First-principles data

formula, symmetry, case, theory, remark, result, observed
Ni5TiS2, I4/mmm, -, N12, -, theoretical energy band gap 0.00 eV, -
Ta5Fe4Cu, P4/mmm, -, optB88-vdW, -, theoretical energy band gap 0.00 eV, -
C3H6N6O5, P2_1/c, at 1.5 GPa, DD-r2SCANH, -, theoretical energy band gap 4.69 eV, -
ordered Cd0.75Zn0.25Se0.625Te0.375, P3m1, applied [0001]–[1-100] shear of +1.5%, N12, doubtful: the gap is so narrow that the bands may be crossed or inverted, theoretical Eg (direct) 0.050 eV, -
CrMoP8, C2, -, r2SCAN meta-GGA, -, density of states within about 0.2 eV of the Fermi energy 0.095 states/eV per atom, -
ordered Hf0.125Ti0.875O2, P1, [001] axis strained uniaxially by -2%, HSEsol, -, theoretical Eg (direct) 3.823 eV, -
KAgHgS2, C2/m, "biaxial ε∥ = +3%, (010) plane", DFT (PBEsol), -, volume 27.5 A^3/atom, -
PbCd2SeTe2, P3m1, -, DFT (PBEsol), -, orientationally averaged effective hole mass (harmonic average) 0.292 m_e, -
Pt3Au, Pm-3m, -, DFT (PBEsol), -, ΔEf 0.06 eV atom⁻¹, -
Ti5WCo4, P4/mmm, -, r2SCAN meta-GGA, -, density of states within about 0.2 eV of the Fermi energy 0.976 states/eV per atom, -
Ba2Fe2O5, P4/mmm, -, SCAN, not the ground state; doubtful: it includes the strain energy of another functional's geometry, ΔEf -2.30 eV atom⁻¹, -
ordered Hf0.75Ti0.25O2, Pm-3m, -, BEEF-vdW, -, ΔEf -3.30 eV atom⁻¹, -
FeNi2B, Pnma, +0.5% biaxial strain in the (001) plane, r2SCAN meta-GGA, -, theoretical energy band gap 0.00 eV, -
fcc Ir, -, "biaxial ε∥ = -3%, (110) plane", PET-OMAD-S (machine-learned potential), -, volume 13.5 A^3/atom, unstrained Ir (Fm-3m): volume = 14.15 Å³/atom (diffraction)
NiPt2Cu5, Pmmm, -, r2SCAN meta-GGA, -, theoretical density 12.72 g/cm^3; nearest-neighbor distance averaged over all atoms 2.573 Å; a 2.709 Å; cell parameter along the b axis 5.219 Å; cell length c 7.078 Å; average of the 12 shortest interatomic distances from the Pt site 2.608 Å, -
Cu4AgAl5, P4/mmm, [110] axis strained uniaxially by +1.2%, HSE06 hybrid DFT, -, density of states within about 0.2 eV of the Fermi energy 0.254 states/eV per atom; E(ε) − E(0) 1.020 meV/atom; longitudinal stress in uniaxial tension (+) or compression (−) 1.902 GPa, -